Calculations on Al1 Ga2 P2 Sb1 in P3m1 with MACE-MPA-0 (machine-learned potential) yield a bulk modulus of 69 GPa.
With SevenNet-0 (machine-learned potential), we obtain for Ag1 F3 Rb1 in Pm-3m (+1% uniaxial strain along [111]) a min. optical phonon freq. at Γ (imag. as negative) of 62.71 1/cm.
Calculations on antifluorite dirubidium sulfide in Fm-3m (at 3 GPa) with PET-MAD-S 1.6 (machine-learned potential) yield a V/N of 34.2 Å³ per atom. In the lab, Rb2S (Fm-3m) at ambient pressure shows a volume of 37.31 Å³/atom (diffraction).
Calculations on a freestanding sheet of Se6 Sn2 Zr1 with HSE06@PBE yield a valence band maximum below the vacuum level of 6.34 eV.
Calculations on AlGaAs2 in Pmc21 with PBEsol yield a V/N of 23.0 Å³ per atom.
Calculations on Mg1 Pb2 S2 Se1 in Imm2 with PBE yield a longest Pb bond length in the first coordination shell of 3.162 Å.
Calculations on Ga3 In1 O6 in Cm with PBEsol (remark: doubtful) yield a mean distance between the indium site and the 4 closest atoms of 2.056 Å.
With PET-OMAD-S (machine-learned potential), we obtain for ZrW2MoN4 in P2/m (-2% biaxial strain in the (001) plane) a V/N of 10.1 Å³ per atom.
With LDA, we obtain for SrSnO3 in Imma (remark: doubtful: it includes the strain energy of another functional's geometry) an energy per atom referenced to the Pnma structure of 6.46 meV/atom.
Calculations on anatase HfO2 in I41/amd with MACE-MPA-0 (machine-learned potential) (remark: without LO-TO splitting) yield a highest-frequency Γ mode without LO–TO splitting of 568 1/cm. Measurements on HfO2 (monoclinic, P21/c) find a highest zone-centre phonon of 774 cm⁻¹ (highest Raman-active mode, Raman spectroscopy).
With rSCAN, we obtain for Ce1 S6 Sr2 W1 in P4/mmm (remark: doubtful) a magnetic moment per atom of 0.01 Bohr magnetons per atom.
Calculations on cubic boron monophosphide with HSE06 yield a theoretical minimum direct energy gap of 4.413 eV. In experiments on BP (F-43m), the smallest direct gap is 4.25 eV (film, photo- and electroreflectance).
Calculations on Cs3Cl2Br in P-6m2 with PBE+D3 (remark: doubtful) yield a harmonic average of the effective mass of holes over crystal directions of 4.436 mₑ.
With r2SCAN, we obtain for Fe4 Ni2 Pd1 Pt1 in Pmm2 an average DOS within approximately ±0.2 eV of the Fermi level of 0.613 states/eV per atom, a spin polarisation in the vicinity of the Fermi level of -57.84 % and a largest atomic spin magnetic moment of 3.294 Bohr magnetons.
Calculations on Ca1 Cu1 Si1 in P-62m with PBEsol yield a min. optical phonon freq. at Γ (imag. as negative) of 102.6 1/cm.
Calculations on In1 O7 Sc1 Si1 Ti1 in P1 with MACE-MPA-0 (machine-learned potential) (remark: without LO-TO splitting) yield a highest-frequency Γ mode without LO–TO splitting of 919 1/cm.
Calculations on Hg2SSe in Pmc21 with revPBE (remark: doubtful: it includes the strain energy of another functional's geometry) yield an energy relative to the ordered Cm structure of -2.019 meV/atom.
Calculations on 1T-TiSe2 in P-3m1 (at 3 GPa) with MS2 yield an average DOS within approximately ±0.2 eV of the Fermi level of 0.252 states/eV per atom and an average Fermi velocity of 3.763 10⁵ m/s.
With PBEsol, we obtain for Ba2 Cu1 S3 in P-6 a V/N of 33.4 Å³ per atom.
With r2SCAN, we obtain for Ag1 W1 in Pm-3m (at 2 GPa) a V/N of 16.2 Å³ per atom.
With PBEsol, we obtain for a freestanding sheet of Ge1 Hg1 S2 (remark: doubtful) a valence band maximum below the vacuum level of 5.81 eV.
Calculations on Al2 Ga1 In3 N6 in Cm (+1.2% biaxial strain in the (001) plane) with HSE06@PBE yield a theoretical minimum direct energy gap of 1.943 eV.
With PBEsol, we obtain for Al1 Ga3 N4 in P3m1 (+2% biaxial strain in the (0001) plane) a min. optical phonon freq. at Γ (imag. as negative) of 108.5 1/cm.
Calculations on C6 Si5 Sn1 in Cm (-3.6% biaxial strain in the (001) plane) with GFN1-xTB (tight binding) yield a V/N of 11.1 Å³ per atom.